Simulation summary

CoB [Cmcm], +1.12% shear strain between [010] and [100] | DFT-LDA | calculated band gap 0.00 eV [lab value: unstrained CoB (Pnma): band gap = 0 eV (a metal, no gap)]
AgGaGeSe4 [I-4], +2.4% uniaxial deformation along [100] | SCAN+rVV10 | calculated band gap 1.44 eV [lab value: unstrained AgGaGeSe4 (tetragonal): band gap = 2.27 eV]
Sr2Ag3In [Cm], at 2 GPa | vdW-DF2 | calculated band gap 0.00 eV
FeRh4 [I4/m] | HISS (remark: not the ground state) | calculated band gap 0.00 eV
LaSc3S4 [Pm-3m] | HSE12 | calculated band gap 0.00 eV
Mg3CdO4 [P-43m] | hybrid DFT (HSE06) | calculated band gap 3.45 eV
CaZn2PBr3 [Pm] | hybrid DFT (HSE06) | calculated band gap 2.84 eV
MgTiTa [P4/nmm] | TPSS | calculated band gap 0.00 eV
gamma-P3N5 [Imm2], -1% uniaxial strain along [100] | DD-r²SCANH | calculated band gap 4.82 eV [lab value: P3N5 (amorphous): optical gap = 5.1 eV (film, approximate value)]
Cu2HgIn2Se3S2 [Cm] | DFT (PBEsol) | calculated band gap 0.00 eV
K2PtS2 [Cmc21] | r²SCAN-L | calculated band gap 1.38 eV
K2Na3H5 [C2/m] | BEEF-vdW | calculated band gap 3.50 eV
SnO2 [I-4] | hybrid DFT (HSE06) | calculated band gap 4.17 eV [lab value: SnO2 (phase not stated): band gap = 3.6 eV (bulk, approximate)]
TeSe2 [P41212] | AM05 | calculated band gap 0.55 eV
CSe2 [Cmce], at 1.5 GPa | PBEsol+D3(BJ) (remark: doubtful: it relaxed to a cell whose proportions differ from the given one's by over 8%) | calculated band gap 1.20 eV
Al2BPAs2 [P3m1], at 3 GPa | DFT (PBEsol) | calculated band gap 0.37 eV
TaIrRhNi [Pmmm] | DFT (PBEsol) | calculated band gap 0.00 eV
Ag3PO4 [P-3m1] | rVV10 (remark: doubtful: the gap is so narrow that the bands may be crossed or inverted) | calculated band gap 0.02 eV
CsRb2YI6 [R3] | GW (G0W0 from HSE06) | calculated band gap 6.14 eV
Si6CSn2Ge3 [C2], (001)-plane biaxial strain: -1.6% | HISS | calculated band gap 0.69 eV
GaAl2N3 [P63mc], (0001)-plane biaxial strain: -1% | PBEsol+D3 | calculated band gap 3.34 eV [lab value: GaAl2N3 (alloy, P63mc): band gap = 4.87 eV (film, optical transmittance and reflectance)]
Fr2NaAlF6 [Fm-3m] | DFT-LDA | calculated band gap 5.81 eV
RbMgAuSe2 [Cmme] | GW (G0W0 from PBE) | calculated band gap 3.12 eV
ZrSe2 [Pbca] | GW (G0W0 from r²SCAN) | calculated band gap 1.31 eV [lab value: ZrSe2 (1T, P-3m1): band gap = 1.2 eV]